Compound	Symmetry	System	Method	Volume [Å³ per atom]	experiment
LaZnPO	P4/nmm	-	GGA-PBEsol	17.5	-
Ni2Ga	I4/mcm	at 8 GPa	HSE	11.6	-
Ti2Te	I4/mmm	-	PET-OMat-S (machine-learned potential)	18.4	-
WMo	Fd-3m	-	GGA-PBEsol	15.5	-
MgZrIrIn	F-43m	+1.5% biaxial strain in the (001) plane	r²SCAN	18.1	-
Cu3TaS2Te2	Cmm2	-	PET-OMAD-S (machine-learned potential)	22.6	-
In3P2Sb	Imm2	-	optB88-vdW	29.9	-
SrCaPt3Zn	R3m	at 20 GPa	WC	16.6	-
Ga3AlAs2Sb2	Pmm2	-	MACE-MPA-0+D3(BJ) (machine-learned potential)	25.6	-
FrKI2	R-3m	-3% biaxial strain in the (0001) plane	r²SCAN	51.4	-
MgScInS4	Imma	-	PET-OMAD-S (machine-learned potential)	21.4	-
LaAlSi	P-6m2	-	GGA-PBEsol	22.3	-
Ti2W2CN	Imm2	-	optB88-vdW	12.5	-
Mg4SnZnO6	P-3m1	-	vdW-DF3-opt2	10.5	-
1T-VSe2	P-3m1	-	r²SCAN+D3(BJ)	20.3	-
W2C	I4/mcm	-	r²SCAN	11.9	-
GaAlBAs3	P3m1	at 5 GPa	PET-OMat-S (machine-learned potential)	19.2	-
Y3InO	Pm-3m	-	GGA-PBEsol	21.0	-
CaNb2Ru3	P4/mmm	-	OFR2	17.0	-
Y2S3	Fddd	-	r²SCAN	26.1	Y2S3 (P21/m): volume 23.57 Å³/atom (293 K, diffraction)
SrTiPt2In	I-4m2	-	r²SCAN	21.7	-
NbRh2Al	Fm-3m	-	PET-MAD-S 1.6 (machine-learned potential)	15.0	-
YSeI	Pmmn	-1% biaxial strain in the (001) plane	MACE-MPA-0+D3(BJ) (machine-learned potential)	34.4	-
Ti3S3Se2Te	R3	+1.2% uniaxial strain along [0001]	rVV10	22.4	-